Computed values

formula, symmetry, system, functional, result, lab value
ordered Cs₀.₅Na₀.₅CdSb, P-3m1, -, PET-MAD-S 1.6 (machine-learned potential), E_f -0.50 eV/atom, -
ZrPd₃Ge₂Si₂, Pm, lattice fixed to that of ZrCo₃Ge₂Si₂, SG4, calculated band gap 0.00 eV, -
molybdenum thallium fluoride MoTlF₆, Fm-3m, -, PBEsol, E_f -2.36 eV/atom, -
CuPbF6, P-3, -, LDA, electronic density of states near the Fermi level (within about 0.4 eV) 0.275 states/eV per atom; spin polarization near the Fermi level -32.14 %; maximum local spin moment 0.602 μB, -
intermetallic Mn₂HgGa, P4/mmm, -, PET-OMat-S (machine-learned potential), V/N 15.6 Å3/atom, -
rubidium yttrium oxide RbYO₂, P6₃/mmc, 10 GPa, r2SCAN, arithmetic mean of the Voigt and Reuss shear moduli 63.42 GPa; polycrystalline Young's modulus (Hill) 163.8 GPa; C11 242.8 GPa; C12 93.90 GPa; C13 75.55 GPa, -
Rh3Ni7, C2/m, +1% biaxial strain in the (100) plane, PBEsol, electronic density of states near the Fermi level (within about 0.2 eV) 1.697 states/eV per atom; spin polarization near the Fermi level -35.92 %; maximum local spin moment 0.670 μB; strain energy Es 2.812 meV per atom; direction-averaged in-plane stress σip (positive for tension) 4.242 GPa, -
In₂GaSe₂S, P3m1, 1.5 GPa, HLE17, calculated band gap 1.03 eV, -
intermetallic Ba₂Au₆AlTl₅, Pm, -, PET-MAD-S 1.6 (machine-learned potential), arithmetic mean of the Voigt and Reuss shear moduli 15.18 GPa; polycrystalline Young's modulus (Hill) 40.99 GPa; ν_VRH 0.350; longitudinal wave speed cL in a polycrystal 2.384 km/s; isotropic aggregate VS 1.145 km/s; θD from the mean sound velocity 129.9 K, -
SrCuTeF, P4/nmm, -, LDA, me* 0.33 m_e, -
ordered In₂Se₀.₅S₀.₅, R-3m, -, PBEsol, V/N 25.4 Å3/atom, -
intermetallic Hf₄Ir₃Au, Pm, -, r2SCAN, E_f -0.91 eV/atom, -
Co3Fe3Cu2, Cmmm, -, PBEsol+DMFT, maximum PM-phase persistent d-shell moment 2.342 μB; largest instantaneous d-electron local moment 2.636 μB, -
barium vanadium oxide Ba₂VO₄, I4/mmm, -, HSE06, C44 37.41 GPa; maximum local spin moment 0.843 μB; ν_VRH 0.272; longitudinal wave speed cL in a polycrystal 5.255 km/s; isotropic aggregate VS 2.940 km/s; θD from the mean sound velocity 394.6 K, -
ordered Ga₀.₂Al₀.₈As, I-4m2, "ε = +2% along [110], all other strain components zero", r2SCAN, directionally averaged hole effective mass (harmonic mean) 0.243 m_e; strain energy Es 3.251 meV per atom; axial stress under uniaxial loading (tensile positive) 2.306 GPa, -
titanium niobium boride TiNb₅B₃, R3, -, r2SCAN, "density ρ 6.885 g/cm³; mean nearest-neighbor separation 2.244 Å; a 5.503 Å; cell length c 15.03 Å; ⟨dNN⟩ (B site, 6-fold coordination) 2.251 Å", -
TiIr, P4/mmm, -2.4% uniaxial strain along [001], TPSS, electronic density of states near the Fermi level (within about 0.2 eV) 0.992 states/eV per atom; mean carrier speed at the Fermi energy 4.129 10⁵ m/s; axial stress under uniaxial loading (tensile positive) -4.654 GPa, -
L12 VCo₃, -, (111) plane strained biaxially by +1%, r2SCAN, a 3.495 Å; density ρ 8.860 g/cm³; mean nearest-neighbor separation 2.459 Å; smallest first-neighbour distance of cobalt 2.459 Å; distance from Co to its farthest first-shell neighbor 2.483 Å; out-of-plane strain normal to (111) -0.463 %, "unstrained VCo3 (Pm-3m): a = 3.564 Å (polycrystal, X-ray diffraction)"
Hf4SnS7Se3, P3m1, +0.8% uniaxial strain along [11-20], HSE06+D3, calculated Eg^dir 2.123 eV; strain energy Es 0.556 meV per atom; axial stress under uniaxial loading (tensile positive) 1.031 GPa, -
intermetallic Mn₂Mg₅Ga, Pbam, -, PBEsol+DMFT, maximum PM-phase persistent d-shell moment 3.339 μB; largest instantaneous d-electron local moment 3.474 μB, -
orthorhombic lanthanum indium oxide, Pnma, -, PBEsol, V/N 13.9 Å3/atom, "volume 13.97 Å³/atom (295 K, diffraction)"
intermetallic Nb₅WCo₄, P4/mmm, "ε = +1.5% along [001], all other strain components zero", PBEsol, electronic density of states near the Fermi level (within about 0.2 eV) 1.175 states/eV per atom; strain energy Es 3.573 meV per atom; axial stress under uniaxial loading (tensile positive) 5.016 GPa, -
ZnY₂GeN₄, I-42m, -, PBEsol, calculated band gap 0.62 eV, -
intermetallic Nb₁₁W, Immm, +1.5% uniaxial deformation along [010], HSE06, calculated band gap 0.00 eV, -